Simulation summary

When a neutral lithium interstitial defect in ordered Sn₀.₀₆₂₅Ge₀.₃₇₅Si₀.₅₆₂₅ [No. 6] (32-atom supercell, referenced to the pure elements) is calculated with rev-vdW-DF2 (remark: doubtful: it includes the strain energy of another functional's geometry), the ΔE_f is 0.2 eV. We ran DFT-HSE06 on an arsenic-for-tellurium substitution (next to 4 Cd) in ZnHgCd₄Te₆ [No. 146] (1/12 substitution) and found that its theoretical largest gap near E_F is 1.132 eV and its theoretical energy gap between occupied and unoccupied states is 0.000 eV. When the (100) facet of RbCs₂I₃ [No. 71] (8.0 Å thin film) is calculated with DFT-HSE06, the theoretical bandgap energy is 4.1 eV. We ran HISS on W₃TaS₇Se [No. 8] and found that its electronic DOS in a window of about ±0.4 eV centered on the Fermi energy is 0.177 states/eV per atom. When Ag3Cu [P4/nmm] is calculated with EAM (force field), the B_0 is 115 GPa. We ran r²SCAN+SOC on the (101̄0) facet of InCuCa [No. 189] (12.7 Å thin film) and found that its electronic DOS in a window of about ±0.2 eV centered on the Fermi energy is 0.555 states/eV per atom. When Ga₃AlLi₂Sc₄ [No. 38] is calculated with r²SCAN+rVV10, the volume is 19 A^3/atom. When an indium-for-aluminum substitution (next to 9 Al and 3 Cu) in Al₃CuTi₄ [No. 156] (1/12 substitution) is calculated with MACE-MPA-0 (machine-learned potential), the substitutional energy is 0.6 eV. When the (101) facet of CuTiGeSi [No. 129] (10.0 Å thin film) is calculated with DFT-r2SCAN, the work function Φ is 5.1 eV. We ran DFT-PBEsol on an antimony-for-bismuth substitution (site 2 of 2) in BiSr₃O₆ [No. 148] (1/4 substitution) and found that its electronic DOS in a window of about ±0.4 eV centered on the Fermi energy is 0.871 states/eV per atom. We ran DFT-PBEsol on a barium-for-cesium substitution in double perovskite CeNaCs₂Cl₆ (1/8 substitution) and found that its substitutional energy is 0.5 eV. We ran DFT-r2SCAN on GaCo₆Ta [No. 123] and found that its electronic DOS in a window of about ±0.4 eV centered on the Fermi energy is 0.822 states/eV per atom, its spin polarization P close to the Fermi level is -72.01 % and its maximum site-projected spin moment is 1.803 Bohr magnetons. When ZnCu₂GeTe₄ [No. 121] is calculated with DFT-PBEsol, the theoretical energy gap between occupied and unoccupied states is 0.000 eV and the theoretical largest gap near E_F is 0.307 eV. We ran SOGGA on TaCo [Cmcm] (remark: doubtful: it includes the strain energy of another functional's geometry) and found that its ΔH_f is -0.2 eV/atom. We ran r²SCAN+D3(BJ) on a manganese-for-germanium substitution in germanium disulfide [No. 137] (1/8 substitution) and found that its lattice parameter a is 3.465 Å, its lattice parameter c is 10.99 Å, its average of the 4 shortest interatomic distances from the doping site is 2.242 Å and its ΔV_atom/V_atom is -0.359 %. We ran DFT-HSE06 on the (100) facet of ordered Cd₀.₂Zn₀.₈S [No. 44] (5.8 Å thin film) and found that its theoretical bandgap energy is 3.3 eV. Experimentally, Cd0.2Zn0.8S (alloy, F-43m) has a band gap of 3.25 eV (film, 190 nm, optical absorption). We ran HISS on the (010) facet of Cu₃TiO₄ [No. 8] (4.4 Å thin film) and found that its theoretical bandgap energy is 0.0 eV. Measurements on bulk Cu3TiO4 (phase not stated) find an optical gap of 2.15 eV (powder, Tauc plot with exponent 1/2, UV-Vis DRS Tauc plot). We ran DFT-PBEsol on the (110) facet of SnZrTe₄ [No. 74] (11.2 Å thin film) and found that its valence band maximum below the vacuum level is 5.2 eV. We ran DFT-r2SCAN on Rb₂TeBr₄I₂ [No. 87] and found that its hole eff. mass (directional harmonic avg.) is 1.175 m0, its Voigt–Reuss–Hill shear modulus is 4.75 GPa, its Young's modulus (Voigt–Reuss–Hill average) is 12.43 GPa, its C11 is 17.91 GPa, its C12 is 4.44 GPa and its C13 is 8.47 GPa. We ran PET-OMat-S (machine-learned potential) on the (100) surface of LaGe [Cmcm] (11.3 Å film) and found that its surface energy γ is 1.0 J/m2. We ran WC on Cs2K2CdP2 [R-3m] and found that its ΔH_f is -0.4 eV/atom. We ran DFT-PBEsol on a neutral hydrogen interstitial defect in NiCoLa [No. 187] (24-atom host supercell) and found that its electronic DOS in a window of about ±0.4 eV centered on the Fermi energy is 1.195 states/eV per atom. When LaAuCuPt [Cmc21] is calculated with AM05 (remark: doubtful: it includes the strain energy of another functional's geometry), the ΔH_f is -0.6 eV/atom. When the (100) facet of SnAg₂BeS₄ [No. 121] (5.2 Å thin film) is calculated with DFT-PBEsol, the valence band maximum below the vacuum level is 5.5 eV. We ran r²SCAN+SOC on a rhenium-for-titanium substitution in A15 IrTi₃ [No. 223] (1/24 substitution) and found that its electronic DOS in a window of about ±0.4 eV centered on the Fermi energy is 1.133 states/eV per atom. We ran DFT-HSE06 on the (100) facet of Cu₃TlSe₂ [No. 12] (13.8 Å thin film) and found that its mean NN distance is 2.549 Å, its film thickness (nucleus to nucleus) is 12.47 Å and its minimum interatomic distance is 2.326 Å. When the (100) facet of Ni₂Fe₃Mn₂ [No. 12] (9.9 Å thin film) is calculated with SCAN+rVV10 (remark: not the ground state), the magnetic moment is 2.3 μ_B/atom. When the (100) surface of Nb3Al2 [P4/mbm] (17.4 Å film) is calculated with WC, the electronic DOS in a window of about ±0.2 eV centered on the Fermi energy is 0.642 states/eV per atom. When a neutral nickel-site vacancy (site 4 of 7) in Ni₁₃V₂ [No. 2] (supercell size: 30 atoms, chemical potential limit: Ni-rich) is calculated with DFT (LDA) (remark: doubtful: it includes the strain energy of another functional's geometry), the ΔE_f is 2.2 eV. We ran BEEF-vdW on orthorhombic CuSrO₂ and found that its electronic DOS in a window of about ±0.4 eV centered on the Fermi energy is 0.183 states/eV per atom. When the (100) surface of ZrTi3Nb3 [P21/m] (13.3 Å film) is calculated with DFT-PBEsol, the work function Φ is 3.7 eV. We ran DFT-HSE06 on a zirconium-for-niobium substitution (15-fold site) in Zn₇Nb₆ [No. 166] (1/24 substitution) and found that its substitutional energy is -0.2 eV.